formula & space group & experiment & theory & result \\
\hline
tetragonal Ba$_2$I$_2$Pt$_2$Zn & I4/mmm & - & r2SCAN+rVV10 & total magnetic moment per atom 0.00 μ_B/atom \\
rhombohedral ordered K$_{0.5}$Li$_{0.5}$YO$_2$ & R3m & - & r²SCAN & ΔH$_f$ -3.05 eV/atom \\
C15 Laves phase BaRh$_2$ & - & - & r²SCAN & cell volume per atom 20.3 Å^3/atom \\
baddeleyite-type NNbO & P2$_1$/c & volume 10.65 Å³/atom (diffraction) & r²SCAN & cell volume per atom 10.7 Å^3/atom \\